DFT results

Formula & Space group & Case & Theory & Remark & Result & measured \\
\hline
BiYO$_{2}$Te & I4mm & [100] axis strained uniaxially by +1.6% & PBE+D3(BJ) & - & static permittivity 54.0 & - \\
NiAs-type NiBi & P6$_{3}$/mmc & [0001] axis strained uniaxially by -2% & DFT-LDA & without LO-TO splitting & top optical phonon 247 cm⁻¹ & - \\
CsRbPdBr$_{5}$F & Imm2 & - & DFT (PBEsol) & - & energy of formation -1.30 eV per atom & - \\
Tl$_{2}$Ga$_{2}$SeTe$_{3}$ & Fmm2 & [100] axis strained uniaxially by +1.5% & DFT (PBEsol) & doubtful: the gap is so narrow that the bands may be crossed or inverted & theoretical band gap 0.08 eV & - \\
WSSe & P3m1 & - & rev-vdW-DF2 & doubtful & mean electron mass 0.59 electron masses & - \\
intermetallic AgIn$_{3}$ & I4/mmm & -1% biaxial strain parallel to (001) & DFT (PBEsol) & - & volume 22.1 Å³ per atom & - \\
Cs$_{2}$ZrPCl & P$\bar{6}$m2 & - & r2SCAN meta-GGA & - & energy of formation -0.97 eV per atom & - \\
rutile SnO$_{2}$ & - & - & CHGNet 0.3.0+D3(BJ) (machine-learned potential) & without LO-TO splitting & top optical phonon 639 cm⁻¹ & highest zone-centre phonon 777 cm⁻¹ (rutile, single crystal, B2g mode) \\
ZnSiO3 & Cm & - & PBE+D4 & doubtful & hole mass (harmonic mean over directions) 1.463 m_e & - \\
La$_{2}$MnCoO$_{6}$ (lanthanum manganese cobalt oxide) & R$\bar{3}$ & - & PET-OMat-S (machine-learned potential) & - & elastic constant C44 59.41 GPa & - \\
YTlBr$_{4}$ (yttrium thallium bromide) & Cmmm & - & WC & - & mean electron mass 0.85 electron masses & - \\
Laves phase CsBi$_{2}$ & Fd$\bar{3}$m & - & PET-OMat-S (machine-learned potential) & - & longitudinal speed of sound in a polycrystal 2.509 km/s; transverse speed of sound in a polycrystal 1.329 km/s; elastic Debye temperature 129.7 K & Debye temperature 123 K (single crystal, calorimetric, low-temperature specific heat) \\
CoNiGeSi & P2$_{1}$/m & (010) in-plane biaxial strain of +2%, no out-of-plane cell relaxation & DFT (PBEsol) & doubtful & energy relative to the unstrained cell 11.71 meV/atom & - \\
rhombohedral BiAlO3 & R3c & -2.25% biaxial strain in the (0001) plane, other dimensions held & DFT-LDA & - & mean electron mass 0.34 electron masses & - \\
HfSiO$_{4}$ & P2 & - & DFT (PBEsol) & - & volume 18.6 Å³ per atom & HfSiO4 (I41/amd): volume 10.73 Å³/atom (diffraction) \\
K2PdC2 & P-3m1 & - & rSCAN & - & volume 23.8 Å³ per atom & - \\